First-principles data

PET-MAD, harmonic, on a structure that the potential relaxed and DFT didn't predicts that Al3O5Zn in P21/c has a lowest optical phonon at Γ (negative if imaginary) by a learned potential of 59 cm⁻¹, a highest phonon at Γ without the LO shift by a learned potential of 879 cm⁻¹, a lowest phonon among the waves that double the cell (negative if imaginary) by a learned potential of 28 cm⁻¹, a most imaginary phonon (negative, or 0 if there is none) by a learned potential of 0 cm⁻¹, a top of the phonon spectrum by a learned potential of 879 cm⁻¹ and a mean phonon frequency by a learned potential of 449 cm⁻¹.
PET-MAD, harmonic, on a structure that the potential relaxed and DFT didn't gives Cu4O4Ta in P2 a lowest optical phonon at Γ (negative if imaginary) by a learned potential of -46 cm⁻¹, a highest phonon at Γ without the LO shift by a learned potential of 952 cm⁻¹, a lowest phonon among the waves that double the cell (negative if imaginary) by a learned potential of -46 cm⁻¹, a most imaginary phonon (negative, or 0 if there is none) by a learned potential of -46 cm⁻¹ and a top of the phonon spectrum by a learned potential of 969 cm⁻¹.
PET-OMat, harmonic, on a structure that the potential relaxed and DFT didn't predicts that Ir2O6Si in P-421m has a lowest optical phonon at Γ (negative if imaginary) by a learned potential of -128 cm⁻¹, a highest phonon at Γ without the LO shift by a learned potential of 928 cm⁻¹, a lowest phonon among the waves that double the cell (negative if imaginary) by a learned potential of -128 cm⁻¹, a most imaginary phonon (negative, or 0 if there is none) by a learned potential of -128 cm⁻¹ and a top of the phonon spectrum by a learned potential of 928 cm⁻¹.
PET-MAD, harmonic, on a structure that the potential relaxed and DFT didn't predicts that AuCa4Sb3 in Cc has a lowest optical phonon at Γ (negative if imaginary) by a learned potential of 29 cm⁻¹, a highest phonon at Γ without the LO shift by a learned potential of 231 cm⁻¹, a lowest phonon among the waves that double the cell (negative if imaginary) by a learned potential of 14 cm⁻¹, a most imaginary phonon (negative, or 0 if there is none) by a learned potential of 0 cm⁻¹, a top of the phonon spectrum by a learned potential of 231 cm⁻¹ and a mean phonon frequency by a learned potential of 118 cm⁻¹.
PET-MAD, harmonic, on a structure that the potential relaxed and DFT didn't gives Ga2Te in C2/m a lowest optical phonon at Γ (negative if imaginary) by a learned potential of 3 cm⁻¹, a highest phonon at Γ without the LO shift by a learned potential of 283 cm⁻¹, a lowest phonon among the waves that double the cell (negative if imaginary) by a learned potential of 1 cm⁻¹, a most imaginary phonon (negative, or 0 if there is none) by a learned potential of 0 cm⁻¹, a top of the phonon spectrum by a learned potential of 283 cm⁻¹ and a mean phonon frequency by a learned potential of 134 cm⁻¹.
PET-MAD, harmonic, on a structure that the potential relaxed and DFT didn't gives Ge3Nb4 in Pbam a lowest optical phonon at Γ (negative if imaginary) by a learned potential of 61 cm⁻¹, a highest phonon at Γ without the LO shift by a learned potential of 329 cm⁻¹, a lowest phonon among the waves that double the cell (negative if imaginary) by a learned potential of 33 cm⁻¹, a most imaginary phonon (negative, or 0 if there is none) by a learned potential of 0 cm⁻¹, a top of the phonon spectrum by a learned potential of 329 cm⁻¹ and a mean phonon frequency by a learned potential of 182 cm⁻¹.
PET-MAD, harmonic, on a structure that the potential relaxed and DFT didn't gives CuO3W in P4mm a lowest optical phonon at Γ (negative if imaginary) by a learned potential of -124 cm⁻¹, a highest phonon at Γ without the LO shift by a learned potential of 1045 cm⁻¹, a lowest phonon among the waves that double the cell (negative if imaginary) by a learned potential of -124 cm⁻¹, a most imaginary phonon (negative, or 0 if there is none) by a learned potential of -124 cm⁻¹ and a top of the phonon spectrum by a learned potential of 1052 cm⁻¹.
PET-MAD, harmonic, on a structure that the potential relaxed and DFT didn't gives CuSiV in P4/nmm a lowest optical phonon at Γ (negative if imaginary) by a learned potential of 155 cm⁻¹, a highest phonon at Γ without the LO shift by a learned potential of 413 cm⁻¹, a lowest phonon among the waves that double the cell (negative if imaginary) by a learned potential of 65 cm⁻¹, a most imaginary phonon (negative, or 0 if there is none) by a learned potential of 0 cm⁻¹, a top of the phonon spectrum by a learned potential of 437 cm⁻¹ and a mean phonon frequency by a learned potential of 252 cm⁻¹.
PET-MAD, harmonic, on a structure that the potential relaxed and DFT didn't predicts that Ga2O5Si in Pnma has a lowest optical phonon at Γ (negative if imaginary) by a learned potential of 90 cm⁻¹, a highest phonon at Γ without the LO shift by a learned potential of 1133 cm⁻¹, a lowest phonon among the waves that double the cell (negative if imaginary) by a learned potential of 67 cm⁻¹, a most imaginary phonon (negative, or 0 if there is none) by a learned potential of 0 cm⁻¹, a top of the phonon spectrum by a learned potential of 1164 cm⁻¹ and a mean phonon frequency by a learned potential of 450 cm⁻¹.
PET-MAD, harmonic, on a structure that the potential relaxed and DFT didn't predicts that BiPTa7 in C2/m has a lowest optical phonon at Γ (negative if imaginary) by a learned potential of 7 cm⁻¹, a highest phonon at Γ without the LO shift by a learned potential of 388 cm⁻¹, a lowest phonon among the waves that double the cell (negative if imaginary) by a learned potential of -23 cm⁻¹, a most imaginary phonon (negative, or 0 if there is none) by a learned potential of -23 cm⁻¹ and a top of the phonon spectrum by a learned potential of 391 cm⁻¹.
PET-MAD, harmonic, on a structure that the potential relaxed and DFT didn't gives CuLa3O5 in P21/m a lowest optical phonon at Γ (negative if imaginary) by a learned potential of 41 cm⁻¹, a highest phonon at Γ without the LO shift by a learned potential of 650 cm⁻¹, a lowest phonon among the waves that double the cell (negative if imaginary) by a learned potential of 17 cm⁻¹, a most imaginary phonon (negative, or 0 if there is none) by a learned potential of 0 cm⁻¹, a top of the phonon spectrum by a learned potential of 680 cm⁻¹ and a mean phonon frequency by a learned potential of 258 cm⁻¹.
PET-MAD, harmonic, on a structure that the potential relaxed and DFT didn't predicts that S5Sc2 in Imm2 has a lowest optical phonon at Γ (negative if imaginary) by a learned potential of 59 cm⁻¹, a highest phonon at Γ without the LO shift by a learned potential of 416 cm⁻¹, a lowest phonon among the waves that double the cell (negative if imaginary) by a learned potential of 20 cm⁻¹, a most imaginary phonon (negative, or 0 if there is none) by a learned potential of 0 cm⁻¹, a top of the phonon spectrum by a learned potential of 424 cm⁻¹ and a mean phonon frequency by a learned potential of 222 cm⁻¹.
PET-MAD, harmonic, on a structure that the potential relaxed and DFT didn't gives ordered Sc0.8Al0.2N in I4/m a lowest optical phonon at Γ (negative if imaginary) by a learned potential of 80 cm⁻¹, a highest phonon at Γ without the LO shift by a learned potential of 607 cm⁻¹, a lowest phonon among the waves that double the cell (negative if imaginary) by a learned potential of 76 cm⁻¹, a most imaginary phonon (negative, or 0 if there is none) by a learned potential of 0 cm⁻¹, a top of the phonon spectrum by a learned potential of 723 cm⁻¹ and a mean phonon frequency by a learned potential of 387 cm⁻¹.
PET-MAD, harmonic, on a structure that the potential relaxed and DFT didn't predicts that Mg3BiAs2P in P63/mmc has a lowest optical phonon at Γ (negative if imaginary) by a learned potential of -46 cm⁻¹, a highest phonon at Γ without the LO shift by a learned potential of 407 cm⁻¹, a lowest phonon among the waves that double the cell (negative if imaginary) by a learned potential of -40 cm⁻¹, a most imaginary phonon (negative, or 0 if there is none) by a learned potential of -46 cm⁻¹ and a top of the phonon spectrum by a learned potential of 407 cm⁻¹.
PET-MAD, harmonic, on a structure that the potential relaxed and DFT didn't gives Ni3AgAs3 in P21/m a lowest optical phonon at Γ (negative if imaginary) by a learned potential of 16 cm⁻¹, a highest phonon at Γ without the LO shift by a learned potential of 297 cm⁻¹, a lowest phonon among the waves that double the cell (negative if imaginary) by a learned potential of -8 cm⁻¹, a most imaginary phonon (negative, or 0 if there is none) by a learned potential of -8 cm⁻¹ and a top of the phonon spectrum by a learned potential of 297 cm⁻¹.
PET-MAD, harmonic, on a structure that the potential relaxed and DFT didn't predicts that WAsO4 in C2/m has a lowest optical phonon at Γ (negative if imaginary) by a learned potential of 45 cm⁻¹, a highest phonon at Γ without the LO shift by a learned potential of 920 cm⁻¹, a lowest phonon among the waves that double the cell (negative if imaginary) by a learned potential of 9 cm⁻¹, a most imaginary phonon (negative, or 0 if there is none) by a learned potential of 0 cm⁻¹, a top of the phonon spectrum by a learned potential of 993 cm⁻¹ and a mean phonon frequency by a learned potential of 355 cm⁻¹.
PET-OMat, harmonic, on a structure that the potential relaxed and DFT didn't gives CrSi3 in Pmma a lowest optical phonon at Γ (negative if imaginary) by a learned potential of 56 cm⁻¹, a highest phonon at Γ without the LO shift by a learned potential of 518 cm⁻¹, a lowest phonon among the waves that double the cell (negative if imaginary) by a learned potential of 20 cm⁻¹, a most imaginary phonon (negative, or 0 if there is none) by a learned potential of 0 cm⁻¹, a top of the phonon spectrum by a learned potential of 518 cm⁻¹ and a mean phonon frequency by a learned potential of 304 cm⁻¹.
PET-OMat, harmonic, on a structure that the potential relaxed and DFT didn't predicts that CoHfSnO6 in P321 has a lowest optical phonon at Γ (negative if imaginary) by a learned potential of 99 cm⁻¹, a highest phonon at Γ without the LO shift by a learned potential of 716 cm⁻¹, a lowest phonon among the waves that double the cell (negative if imaginary) by a learned potential of 65 cm⁻¹, a most imaginary phonon (negative, or 0 if there is none) by a learned potential of 0 cm⁻¹, a top of the phonon spectrum by a learned potential of 725 cm⁻¹ and a mean phonon frequency by a learned potential of 365 cm⁻¹.
PET-MAD, harmonic, on a structure that the potential relaxed and DFT didn't gives ZrSi3 in Pmma a lowest optical phonon at Γ (negative if imaginary) by a learned potential of 13 cm⁻¹, a highest phonon at Γ without the LO shift by a learned potential of 544 cm⁻¹, a lowest phonon among the waves that double the cell (negative if imaginary) by a learned potential of 6 cm⁻¹, a most imaginary phonon (negative, or 0 if there is none) by a learned potential of 0 cm⁻¹, a top of the phonon spectrum by a learned potential of 544 cm⁻¹ and a mean phonon frequency by a learned potential of 271 cm⁻¹.
PET-MAD, harmonic, on a structure that the potential relaxed and DFT didn't gives Hf2Te5 in P21/m a lowest optical phonon at Γ (negative if imaginary) by a learned potential of 29 cm⁻¹, a highest phonon at Γ without the LO shift by a learned potential of 210 cm⁻¹, a lowest phonon among the waves that double the cell (negative if imaginary) by a learned potential of 13 cm⁻¹, a most imaginary phonon (negative, or 0 if there is none) by a learned potential of 0 cm⁻¹, a top of the phonon spectrum by a learned potential of 210 cm⁻¹ and a mean phonon frequency by a learned potential of 102 cm⁻¹.
PET-MAD, harmonic, on a structure that the potential relaxed and DFT didn't gives AuCuGe in I-4m2 a lowest optical phonon at Γ (negative if imaginary) by a learned potential of 30 cm⁻¹, a highest phonon at Γ without the LO shift by a learned potential of 268 cm⁻¹, a lowest phonon among the waves that double the cell (negative if imaginary) by a learned potential of 14 cm⁻¹, a most imaginary phonon (negative, or 0 if there is none) by a learned potential of 0 cm⁻¹, a top of the phonon spectrum by a learned potential of 269 cm⁻¹ and a mean phonon frequency by a learned potential of 133 cm⁻¹.
PET-MAD, harmonic, on a structure that the potential relaxed and DFT didn't gives As4Cu3W in Cm a lowest optical phonon at Γ (negative if imaginary) by a learned potential of 10 cm⁻¹, a highest phonon at Γ without the LO shift by a learned potential of 285 cm⁻¹, a lowest phonon among the waves that double the cell (negative if imaginary) by a learned potential of 3 cm⁻¹, a most imaginary phonon (negative, or 0 if there is none) by a learned potential of 0 cm⁻¹, a top of the phonon spectrum by a learned potential of 289 cm⁻¹ and a mean phonon frequency by a learned potential of 159 cm⁻¹.
PET-OMat, harmonic, on a structure that the potential relaxed and DFT didn't predicts that Ag2IrWO6 in P2/m has a lowest optical phonon at Γ (negative if imaginary) by a learned potential of -66 cm⁻¹, a highest phonon at Γ without the LO shift by a learned potential of 871 cm⁻¹, a lowest phonon among the waves that double the cell (negative if imaginary) by a learned potential of -66 cm⁻¹, a most imaginary phonon (negative, or 0 if there is none) by a learned potential of -66 cm⁻¹ and a top of the phonon spectrum by a learned potential of 873 cm⁻¹.
PET-OMat, harmonic, on a structure that the potential relaxed and DFT didn't predicts that Ni3O5Zr in Pc has a lowest optical phonon at Γ (negative if imaginary) by a learned potential of 46 cm⁻¹, a highest phonon at Γ without the LO shift by a learned potential of 752 cm⁻¹, a lowest phonon among the waves that double the cell (negative if imaginary) by a learned potential of 22 cm⁻¹, a most imaginary phonon (negative, or 0 if there is none) by a learned potential of 0 cm⁻¹, a top of the phonon spectrum by a learned potential of 752 cm⁻¹ and a mean phonon frequency by a learned potential of 317 cm⁻¹.
PET-OMat, harmonic, on a structure that the potential relaxed and DFT didn't predicts that CuCoB2O5 in C2/c has a lowest optical phonon at Γ (negative if imaginary) by a learned potential of 46 cm⁻¹, a highest phonon at Γ without the LO shift by a learned potential of 1390 cm⁻¹, a lowest phonon among the waves that double the cell (negative if imaginary) by a learned potential of 29 cm⁻¹, a most imaginary phonon (negative, or 0 if there is none) by a learned potential of 0 cm⁻¹, a top of the phonon spectrum by a learned potential of 1390 cm⁻¹ and a mean phonon frequency by a learned potential of 515 cm⁻¹.
PET-MAD, harmonic, on a structure that the potential relaxed and DFT didn't gives CuO6Sc3 in Pbam a lowest optical phonon at Γ (negative if imaginary) by a learned potential of -19 cm⁻¹, a highest phonon at Γ without the LO shift by a learned potential of 738 cm⁻¹, a lowest phonon among the waves that double the cell (negative if imaginary) by a learned potential of -109 cm⁻¹, a most imaginary phonon (negative, or 0 if there is none) by a learned potential of -109 cm⁻¹ and a top of the phonon spectrum by a learned potential of 744 cm⁻¹.
a learned potential, harmonic, on a structure that the potential relaxed and DFT didn't gives Ag4CaMgO4 in C2221 a lowest optical phonon at Γ (negative if imaginary) by a learned potential of 52 cm⁻¹, a highest phonon at Γ without the LO shift by a learned potential of 560 cm⁻¹, a lowest phonon among the waves that double the cell (negative if imaginary) by a learned potential of 42 cm⁻¹, a most imaginary phonon (negative, or 0 if there is none) by a learned potential of 0 cm⁻¹, a top of the phonon spectrum by a learned potential of 616 cm⁻¹ and a mean phonon frequency by a learned potential of 267 cm⁻¹.
a learned potential, harmonic, on a structure that the potential relaxed and DFT didn't predicts that CaF2 in P6/mmm has a lowest optical phonon at Γ (negative if imaginary) by a learned potential of 40 cm⁻¹, a highest phonon at Γ without the LO shift by a learned potential of 424 cm⁻¹, a lowest phonon among the waves that double the cell (negative if imaginary) by a learned potential of 27 cm⁻¹, a most imaginary phonon (negative, or 0 if there is none) by a learned potential of 0 cm⁻¹, a top of the phonon spectrum by a learned potential of 492 cm⁻¹ and a mean phonon frequency by a learned potential of 249 cm⁻¹. In experiments on CaF2 (fluorite, Fm-3m), the highest zone-centre phonon is 323 cm⁻¹ (single crystal, 300 K, Raman spectroscopy).
PET-MAD, harmonic, on a structure that the potential relaxed and DFT didn't gives Ag3O4PdY in Pnma a lowest optical phonon at Γ (negative if imaginary) by a learned potential of 42 cm⁻¹, a highest phonon at Γ without the LO shift by a learned potential of 632 cm⁻¹, a lowest phonon among the waves that double the cell (negative if imaginary) by a learned potential of 26 cm⁻¹, a most imaginary phonon (negative, or 0 if there is none) by a learned potential of 0 cm⁻¹, a top of the phonon spectrum by a learned potential of 675 cm⁻¹ and a mean phonon frequency by a learned potential of 263 cm⁻¹.
PET-MAD, harmonic, on a structure that the potential relaxed and DFT didn't predicts that Cu5Se3 in P42/mnm has a lowest optical phonon at Γ (negative if imaginary) by a learned potential of 43 cm⁻¹, a highest phonon at Γ without the LO shift by a learned potential of 215 cm⁻¹, a lowest phonon among the waves that double the cell (negative if imaginary) by a learned potential of 23 cm⁻¹, a most imaginary phonon (negative, or 0 if there is none) by a learned potential of 0 cm⁻¹, a top of the phonon spectrum by a learned potential of 217 cm⁻¹ and a mean phonon frequency by a learned potential of 131 cm⁻¹.
PET-MAD, harmonic, on a structure that the potential relaxed and DFT didn't gives InMo3N5 in P3m1 a lowest optical phonon at Γ (negative if imaginary) by a learned potential of 47 cm⁻¹, a highest phonon at Γ without the LO shift by a learned potential of 1059 cm⁻¹, a lowest phonon among the waves that double the cell (negative if imaginary) by a learned potential of 33 cm⁻¹, a most imaginary phonon (negative, or 0 if there is none) by a learned potential of 0 cm⁻¹, a top of the phonon spectrum by a learned potential of 1059 cm⁻¹ and a mean phonon frequency by a learned potential of 416 cm⁻¹.
a learned potential, harmonic, on a structure that the potential relaxed and DFT didn't gives PtZrIrS5 in Pm a lowest optical phonon at Γ (negative if imaginary) by a learned potential of 6 cm⁻¹, a highest phonon at Γ without the LO shift by a learned potential of 510 cm⁻¹, a lowest phonon among the waves that double the cell (negative if imaginary) by a learned potential of -82 cm⁻¹, a most imaginary phonon (negative, or 0 if there is none) by a learned potential of -82 cm⁻¹ and a top of the phonon spectrum by a learned potential of 510 cm⁻¹.